DFT results

compound; space group; system; observed; functional; remark; calculated E_gap [eV]
Ba₂Au₂Te₂Se; C2/m, #12; on the lattice of Ba2Ag2Te2Se; -; sX-LDA; -; 1.2
Ga₂S₂Te; R-3m, #166; -3% biaxial strain in the (0001) plane; -; r2SCAN+D4; -; 0.0
Hf₃NbO₈; Cmmm, #65; +4.5% uniaxial strain along [010]; -; r²SCAN; -; 0.0
NiAs-type magnesium telluride; -; -; MgTe (phase not stated): band gap = 3.6 eV; HSE06; -; 1.5
rutile-type silica; -; -; optical gap = 8.75 eV (single crystal, 290 K, optical absorption threshold); WC; -; 5.3
tetragonal thallium monoselenide; -; -; band gap = 0.74 eV (298 K); LDA; doubtful: the gap is so narrow that the bands may be crossed or inverted; 0.0
Pb3Ti2O5F4; I4/mmm; at 16 GPa; -; HSE06; -; 2.9
MgMn2NbO6; P1; -; -; r2SCAN+rVV10; -; 0.9
NaMnBi; P4/nmm, #129; -; -; LDA; -; 0.5
YbLa₂O₄I; P4/mmm, #123; +1% biaxial strain in the (001) plane; -; HSE06; 4f levels left out; 3.9
MoCo4Al5; P4/mmm; -3% biaxial strain in the (100) plane; -; MS-PBEl; -; 0.0
ZrPt₂SSe₅; P3m1, #156; on the lattice of VPt2SSe5; -; HSE06+D3(BJ); -; 0.0
indium niobate; P2/c, #13; -; -; BEEF-vdW; -; 3.4
tetragonal BiOBr; P4/nmm; -4.5% biaxial strain in the (001) plane; unstrained BiOBr (matlockite, P4/nmm): band gap = 2.7 eV (indirect, approximate value); HSE06+D3; -; 3.6
Cd3N2; R-3c; -; -; LDA; -; 0.0
NbWMoS₆; P3m1, #156; -1.5% uniaxial strain along [11-20]; -; GFN1-xTB (tight binding); doubtful: it relaxed to a cell whose proportions differ from the given one's by over 8%; 0.0